DFT results

tetragonal SnPb4Se5 [No. 139], -1% biaxial strain parallel to (001) by DFT (PBE) => mean atomic volume 29 Å³ per atom
monoclinic AuLiO2 [No. 15] by DFT (PBEsol) => mean atomic volume 13 Å³ per atom
wurtzite cadmium selenide, +2% strain applied along the [0001] axis by bond-order (force field) => mean atomic volume 28 Å³ per atom [observed: unstrained CdSe (P63mc): volume 28.05 Å³/atom (diffraction)]
cubic InAgRb2F6 [No. 225] by r2SCAN meta-GGA => mean atomic volume 18 Å³ per atom
Ag2InAl3 [Fmm2] by MACE-MPA-0 (machine-learned potential) => mean atomic volume 19 Å³ per atom
B4AlSb5 [Imm2] by DFT (PBE) => mean atomic volume 20 Å³ per atom
tetragonal Ti2PbCaO6 [No. 99], -2.4% strain applied along the [110] axis by DFT-LDA => mean atomic volume 12 Å³ per atom
monoclinic Ta2Sr3S7 [No. 12], under 1 GPa pressure by DFT (PBEsol) => mean atomic volume 23 Å³ per atom
alpha-sodium aluminate by PBE+D3 => mean atomic volume 10 Å³ per atom
monoclinic B6N5P [No. 8], -2% biaxial strain parallel to (010) by MACE-MPA-0 (machine-learned potential) => mean atomic volume 7 Å³ per atom
CsCl-type RhIn [No. 221] by PW91 => mean atomic volume 17 Å³ per atom [observed: volume 16.32 Å³/atom (diffraction)]
monoclinic ordered Rb0.5K0.5Re2As2 [No. 12], +0.5% biaxial strain parallel to (010) by SevenNet-0 (machine-learned potential) (remark: doubtful: it relaxed to a cell whose proportions differ from the given one's by over 8%) => mean atomic volume 24 Å³ per atom